Simulation summary

Formula & Space group & System & expt. & Method & Result \\
\hline
InGa3S4 & P63/mmc & - & - & r2SCAN+rVV10 & bulk modulus 34 GPa \\
CrVO₂(OH)₂ & Pm, no. 6 & - & - & r2SCAN+rVV10 & volume 8.8 Å³ per atom \\
CoPtO₂ delafossite & - & - & - & DFT-r2SCAN & density 11.61 g cm⁻³; signed distance to the hull of all other phases (positive above) -113 meV per atom; energy of cohesion 5.10 eV/atom; DOS at the Fermi level 0.10 per eV per atom \\
K₂SeS₄ & C2/c, no. 15 & - & - & DFT-HSE06 & computed energy gap 2.05 eV \\
GeNb₉O₉Cl₂₀F & Cm, no. 8 & - & - & DFT-r2SCAN & bulk modulus 21 GPa \\
KRhSe₂(10-17) surface & R-3m, no. 166 & - & - & r2SCAN+rVV10 & surface formation energy 0.65 J/m^2 \\
LiO₂ & R-3m, no. 166 & - & - & DFT (LDA) & modulus of elasticity in shear 42 GPa; elastic modulus (E) 104 GPa \\
LiAlW₂Si₃N₈ & P6₃/mmc, no. 194 & - & - & DFT-r2SCAN & density 6.32 g cm⁻³; signed distance to the hull of all other phases (positive above) 13 meV per atom; energy of cohesion 6.05 eV/atom \\
MoS2 & P63/mmc & - & - & PBEsol, with HSE06's band energies & acoustic-phonon contribution to the hole resistivity, to the nearest 5% 80 %; hole transport lifetime τ_tr 170 fs; c-axis hole mobility (tetragonal, trigonal or hexagonal crystal) 250 cm²/(V s); μ_h (best axis, full matrix elements) 550 cm²/(V s); absolute value of the Seebeck coefficient S at p = 10¹⁸ cm⁻³ (p-type, same model) 390 μV K⁻¹; hole DOS effective mass from the HSE06 band structure 0.63 m_e \\
Cs₂PbGe(112) surface & I4₁/a, no. 88 & - & - & DFT-r2SCAN & surface formation energy 0.18 J/m^2 \\
Zr₇N₆F₂ & P-3m1, no. 164 & - & - & r2SCAN+rVV10, harmonic & lowest zone-center optical phonon frequency from r2SCAN (imaginary modes shown as negative) 50 cm^-1; highest optical phonon frequency at the Gamma point calculated with r2SCAN without LO/TO splitting 564 cm^-1; r2SCAN minimum phonon frequency ω_min over cell-doubling modes (< 0 if imaginary) -83 cm^-1; softest unstable phonon frequency calculated with the r2SCAN functional (negative, or 0 if there is none) -83 cm^-1; max. phonon freq. (r2SCAN) 572 cm^-1 \\
Sc₂Co₂GeSi & Pmc2₁, no. 26 & element: Ge & - & a learned potential, harmonic, on a structure that the potential relaxed and DFT didn't & lowest Γ-point optical phonon frequency from a machine-learned potential (negative if imaginary) 126 cm^-1; ω_max(Γ) (MLIP, no LO-TO splitting) 401 cm^-1; minimum phonon frequency over cell-doubling q-points with a machine-learned interatomic potential (negative values denote imaginary frequencies) 89 cm^-1; MLIP minimum phonon frequency ω_min (negative if imaginary, otherwise 0) 0 cm^-1; maximum phonon frequency (machine-learning potential) 417 cm^-1; MLIP-predicted mean phonon wavenumber 228 cm^-1 \\
Tl2ZrTa2WO11 & P-1 & (110) surface & - & DFT-r2SCAN & surface formation energy 0.94 J/m^2 \\
Li₅Ir₄F & R-3m, no. 166 & - & - & r2SCAN+rVV10, from the Fermi surface & average Drude plasma frequency 6.80 eV \\
CsRbZnPb & Pnma, no. 62 & - & - & DFT-HSE06 & volume 44.0 Å³ per atom \\
Li₂Zn₄O₅ & I-4, no. 82 & - & - & DFT-r2SCAN & bulk modulus 125 GPa \\
LiInSe₂ & Fd-3m, no. 227 & bands: hse06, direction: fastest, kelvin: 300, field: 100, length: 50 & - & ensemble Monte Carlo (on r2SCAN's valleys corrected by HSE06) & maximum of the electron velocity–field curve 0.99 10⁷ cm/s; field strength at which the electron drift velocity rises to 90% of its maximum 140 kV/cm; field E_p at the maximum of the electron velocity-field characteristic 200 kV/cm; electron velocity roll-off from the peak field E_p to 2E_p 27 %; electron drift velocity under an applied field of 100 kV/cm 0.69 10⁷ cm/s; ensemble-averaged electron energy at a field strength of 100 kV/cm 0.068 eV \\
ordered ZnSe₀.₅S₀.₅ & P-4m2, no. 115 & - & - & DFT-r2SCAN & magnetic moment 0.00 μB per atom \\
Cs2BeGeTe4 & C2/c & - & - & DFT-HSE06 & computed energy gap 1.03 eV \\
LuHO & Pnma & (301) surface & - & DFT-r2SCAN & surface formation energy 0.99 J/m^2 \\
GeSbS & Pnna, no. 52 & temperature: 600, bands: hse06, carriers: electrons, doping: 19 & - & AMSET without the carriers' screening of phonons (r2SCAN's bands fitted to HSE06's, with spin-orbit coupling) & AMSET-predicted Seebeck coefficient α at 600 K for 10¹⁹ cm⁻³ electron doping -358 μV K⁻¹; AMSET power factor at 600 K and optimal electron doping 5.9 μW/(cm K²); (S²σ)_max along the best-performing axis (n-type, T = 600 K, AMSET) 9.4 μW/(cm K²); AMSET n-type PF_best/PF_worst at 600 K and the optimal doping for the best axis 5.8; peak dimensionless figure of merit for electron carriers at 600 K with an assumed phonon thermal conductivity κ_ph 0.27 \\
Fr₄Pd & Cmcm, no. 63 & - & - & r2SCAN+rVV10 & ω_p,a 2.21 eV; plasma energy along the b direction 1.15 eV; plasma frequency for light polarized along c 2.81 eV; plasma frequency maximized over polarization directions 2.81 eV \\
hR24-WB₃ & R-3m, no. 166 & temperature: 600, bands: hse06, doping: 20 & - & Boltzmann transport in two models of scattering (r2SCAN's bands fitted to HSE06's, with spin-orbit coupling) & two-signed Seebeck coefficient at 600 K 0.0 μV K⁻¹ \\
Ca2ScIn2GaO8 & P21/m & - & - & GLLB-SC & computed GLLB-SC direct–fundamental gap difference 0.20 eV \\
InSbS & C2/m, no. 12 & - & - & DFT-HSE06 & computed minimum direct band gap 1.89 eV; computed band gap in the presence of spin-orbit coupling 1.34 eV \\
Li₃YZr₃Ni₄In₃Bi & R3m, no. 160 & temperature: 300 & - & Boltzmann equation in PET-OMat, on a structure that the potential relaxed and DFT didn't & average lattice thermal conductivity at 300 K from the Boltzmann transport equation with a machine-learned potential 4.06 W/m·K; lattice thermal conductivity along the most conductive direction at 300 K from the Boltzmann transport equation with a machine-learned potential 4.13 W/m·K; κ_L along the lowest-κ direction at 300 K (MLIP, BTE) 4.03 W/m·K; lattice thermal conductivity anisotropy ratio κ_max/κ_min at 300 K (BTE, machine-learned potential) 1.02; κ_L,avg (300 K, isotopically pure, BTE, MLIP) 4.17 W/m·K; phonon ⟨Γ/ω⟩ at 300 K (MLIP, BTE) 0.75 % \\
Sr3Bi2As2 & Fdd2 & temperature: 300 & - & PET-OMAD, anharmonic (SCPH), on a structure that the potential relaxed and DFT didn't & anharmonicity measure σ^A at 300 K without zero-point motion (SCPH, machine-learned potential) 0.33 \\
ordered Ga₀.₅Al₀.₅F₃(10-14) surface & R32, no. 155 & - & - & DFT-r2SCAN & surface formation energy 0.98 J/m^2 \\
ZnO & F-43m, no. 216 & temperature: 300, grain: 20 & ZnO (wurtzite, P63mc): thermal conductivity 60 W/(m K) (in the basal plane) & DFT-r2SCAN & lattice contribution to the thermal conductivity at 300 K, maximized over direction (Boltzmann equation, r2SCAN functional) 52.98 W/m·K; r2SCAN-BTE orientationally averaged lattice thermal conductivity at 300 K in the isotopically pure limit 59.53 W/m·K; four-phonon scattering fraction for heat-carrying modes at 300 K from the Boltzmann transport equation with r2SCAN 13.8 %; MFP below which phonons contribute 50% of κ_lat at 300 K (r²SCAN, BTE) 122.3 nm; a-axis lattice thermal conductivity at 300 K (r2SCAN, phonon BTE) 52.98 W/m·K; lattice thermal cond. κ_latt ∥ b (T = 300 K, r2SCAN, Boltzmann eq.) 52.98 W/m·K \\
GeTe & P6₃mc, no. 186 & - & GeTe (R3m): shear modulus 20 GPa (resonant ultrasound spectroscopy at room temperature), Young's modulus 50.9 GPa (resonant ultrasound spectroscopy at room temperature) & r2SCAN+rVV10 & modulus of elasticity in shear 21 GPa; elastic modulus (E) 50 GPa \\
NiAlSi & Ima2, no. 46 & - & - & DFT-r2SCAN & density 4.91 g cm⁻³; signed distance to the hull of all other phases (positive above) 173 meV per atom; energy of cohesion 4.66 eV/atom; DOS at the Fermi level 0.32 per eV per atom \\
CoFe₂Te₃ & Pmmn, no. 59 & - & - & DFT-r2SCAN & computed minimum direct band gap 0.55 eV \\